DFT results

With MS-PBEl, we obtain for CdPt5 (Cmmm) a calculated band gap of 0.00 eV.

With GGA-PBEsol, we obtain for CuNiO2 (Pmmm) (1 + 1 superlattice) a calculated band gap of 0.00 eV. In experiments on CuNiO2 (phase not stated), the band gap is 2.4 eV (sol-gel film, grain size 115 nm).

Calculations on SnAlPd2 (P21/c) (periodic 2/2 multilayer) with HSE06 hybrid DFT yield a calculated band gap of 0.00 eV.

Calculations on Pt4La (I4/mmm) with HSE06 hybrid DFT yield a calculated band gap of 0.00 eV.

With GGA-PBEsol, we obtain for CuAuPtFe (I-4m2) a calculated band gap of 0.00 eV.

With HSE06 hybrid DFT, we obtain for ordered Mg0.75Zn0.25Se0.5Te0.5 (Pmm2) a calculated band gap of 2.48 eV.

Calculations on AlCoRuNb (F-43m) with DFT-LDA yield a calculated band gap of 0.00 eV.

With OFR2, we obtain for SrRh2B2 (Fddd) a calculated band gap of 0.00 eV.

Calculations on ZnSiSbAs (C2) (periodic 3/3 multilayer) with HSE06 hybrid DFT yield a calculated band gap of 1.06 eV.

With DFT-LDA, we obtain for Mg4ZnSiAl4 (Pmmm) (periodic 1/1 multilayer) a calculated band gap of 0.00 eV.

Calculations on ordered Rb0.5K0.5NbO3 (Amm2) (periodic 1/1 multilayer) with evGW0@PBEsol yield a calculated band gap of 4.24 eV.

With GGA-PBEsol, we obtain for Nb3Si (Pmmn) a calculated band gap of 0.00 eV. In experiments on Nb3Si (A15, Pm-3n), the band gap is 0 eV (a metal, no gap).

Calculations on MoCrP2 (P-3m1) (periodic 3/3 multilayer) with r2SCAN+rVV10 yield a calculated band gap of 0.00 eV.

With N12-SX, we obtain for RuNb5SiGe (Pmm2) (periodic 1/1 multilayer) a calculated band gap of 0.00 eV.

Calculations on Al2MoCrV2Nb2 (Pm) (periodic 1/1 multilayer) with v2-sregTM yield a calculated band gap of 0.00 eV.

With HSE06 hybrid DFT, we obtain for Al2SnBi2 (I4/mmm) a calculated band gap of 0.00 eV.

Calculations on ordered In0.5Ga0.5As0.25P0.25Sb0.5 (P2) (periodic 1/1 multilayer) with HSE12 yield a calculated band gap of 0.61 eV.

Calculations on Ga4PN2Sb (I-4) with HSE06 hybrid DFT yield a calculated band gap of 1.13 eV.

With r2SCAN-L, we obtain for Zn2CdSb2 (P-3m1) a calculated band gap of 0.00 eV.

Calculations on AgInSeS (R3m) (1 + 1 superlattice) with r2SCAN meta-GGA (remark: doubtful: the gap is so narrow that the bands may be crossed or inverted) yield a calculated band gap of 0.12 eV.

With r2SCAN meta-GGA, we obtain for ordered Cd0.5Hg0.5S (P4/nmm) (periodic 2/2 multilayer) a calculated band gap of 0.00 eV.

With r2SCAN meta-GGA, we obtain for Mg2PtCu3 (R-3m) a calculated band gap of 0.00 eV.

With GGA-PBEsol, we obtain for ZrS (P63/mmc) a calculated band gap of 0.00 eV. As measured, ZrS (NaCl type, Fm-3m) has a band gap of 0 eV (a metal, no gap).

Calculations on wurtzite GaP (P63mc) with r2SCAN meta-GGA yield a calculated band gap of 1.74 eV. In experiments on GaP (P63mc), the band gap is 2.19 eV (nanostructure, film, 10 K, photoluminescence excitation).